Computed values

HSE06 predicts that CrCo2Al (space group Fm-3m) (+1% biaxial strain in the (001) plane) has a volume per atom of 11.6 A^3/atom.
PBEsol predicts that trigonal Zn₇CdS₅Se₃ (space group P3m1, no. 156) (remark: without LO-TO splitting) has a highest phonon wavenumber at q = 0 (without LO–TO splitting) of 338 cm^-1.
r2SCAN+D4 gives monoclinic Bi₂AuAgSr₂ (space group Cm, no. 8) (remark: doubtful: it includes the strain energy of another functional's geometry) a mixing energy relative to SrAuBi and SrAgBi in the P63mc structure of 2.970 meV atom⁻¹.
PBEsol predicts that monoclinic CdAg₂SiSSe₃ (space group Cm, no. 8) has a volume per atom of 24.0 A^3/atom.
HSE06+BSE gives rhombohedral As₂O₃ (diarsenic trioxide) (space group R3m, no. 160) an exciton binding energy (lowest direct state) of 0.503 eV, an excitation energy of the lowest-lying bright excitonic state of 4.031 eV and a n at 589 nm including e–h interaction of 1.986. Experiment gives As2O3 (claudetite) a refractive index of 1.92 (biaxial crystal).
LDA predicts that NiSn (space group Pm-3m) has a volume per atom of 15.2 A^3/atom. When NiSn (P63/mmc) is measured, the volume is 18.18 Å³/atom (diffraction).
PBEsol predicts that InAl2NP2 (space group Imm2) has an electron band mass of 0.16 m0.
r²SCAN predicts that KZrF5 (space group Immm) (-1% biaxial strain in the (001) plane) has a ΔE vs. the undeformed cell of 1.455 meV atom⁻¹ and a direction-averaged in-plane stress σ_ip (positive for tension) of -1.190 GPa.
PET-OMat-S (machine-learned potential) gives tetragonal InSc₂Al (space group P4/mmm, no. 123) an elastic stiffness c44 of 64.60 GPa, a Poisson's ratio from the Hill-averaged bulk and shear moduli of 0.299, a polycrystalline longitudinal elastic wave velocity v_l of 4.891 km/s, a S-wave velocity of the polycrystalline material of 2.620 km/s and a θ_D^el of 315.5 K.
HSE06 gives hexagonal TaB₄ (tantalum tetraboride) (space group P6₃/mmc, no. 194) a N(E) within ~0.2 eV of E_F of 0.176 states/eV per atom.
PET-MAD-S 1.6 (machine-learned potential) gives orthorhombic Mo₃Nb₂W (space group Amm2, no. 38) a modulus of rigidity (Hill average) of 72.34 GPa, an aggregate Young's modulus Y (VRH) of 189.1 GPa, a Poisson's ratio from the Hill-averaged bulk and shear moduli of 0.307, a polycrystalline longitudinal elastic wave velocity v_l of 4.853 km/s, a S-wave velocity of the polycrystalline material of 2.561 km/s and a θ_D^el of 334.8 K.
LAK predicts that trigonal Co₂ZrP₂ (space group P3̄m1, no. 164) (uniaxial [112̄0] strain of +1%) has a N(E) within ~0.2 eV of E_F of 0.815 states/eV per atom.
MACE-MPA-0 (machine-learned potential) gives tetragonal CaBa (space group P4/mmm, no. 123) a volume per atom of 51.4 A^3/atom.
PET-OMat-S (machine-learned potential) gives rhombohedral GaIn₄AsP₄ (space group R3m, no. 160) a bulk modulus B of 58 GPa.
PBEsol predicts that BeMg3Te4 (space group Cm) (-1.5% uniaxial strain along [010]) has a ΔE vs. the undeformed cell of 0.949 meV atom⁻¹ and a stress along the uniaxial loading direction (positive for tension) of -0.679 GPa.
DD-r2SCANH+SOC gives monoclinic GaCaH₅ (space group P2₁, no. 4) (biaxial ε_∥ = +1%, (001) plane) a computed direct gap E_g,dir of 5.003 eV.
PBEsol predicts that tetragonal AlFeGe (space group P4/nmm, no. 129) (shear strain of +2.25% between the [110] and [001] directions) (remark: without LO-TO splitting) has a highest phonon wavenumber at q = 0 (without LO–TO splitting) of 360 cm^-1.
HSE06 gives rhombohedral NiRaBr₆ (space group R3̄m, no. 166) a volume per atom of 31.4 A^3/atom.
PBEsol gives rhombohedral Al₄InP₄Sb (space group R3m, no. 160) (uniaxial [112̄0] strain of +1.5%) a volume per atom of 23.1 A^3/atom.
r²SCAN gives rhombohedral HfAg₂Cl₆ (space group R3̄, no. 148) (remark: without LO-TO splitting) a highest phonon wavenumber at q = 0 (without LO–TO splitting) of 330 cm^-1.
r²SCAN predicts that tetragonal Cu₄PtIrMg₂ (space group I4/mmm, no. 139) has an E_form of -0.26 eV atom⁻¹.
MACE-MPA-0 (machine-learned potential) predicts that tetragonal LiGeP₂ (space group I4̄2d, no. 122) has a lowest Γ-point phonon frequency excluding acoustic modes (imaginary reported as negative) of 82.78 cm^-1.
r²SCAN predicts that hexagonal CuBaP (space group P6₃/mmc, no. 194) (remark: without LO-TO splitting) has a highest phonon wavenumber at q = 0 (without LO–TO splitting) of 227 cm^-1.
HISS gives cubic InCuY₂ (space group Fm3̄m, no. 225) a N(E) within ~0.2 eV of E_F of 0.479 states/eV per atom, a mean Fermi speed of 3.903 10⁵ m/s, a modulus of rigidity (Hill average) of 39.43 GPa, an aggregate Young's modulus Y (VRH) of 98.80 GPa, an elastic stiffness c11 of 107.6 GPa and an elastic stiffness c12 of 46.20 GPa.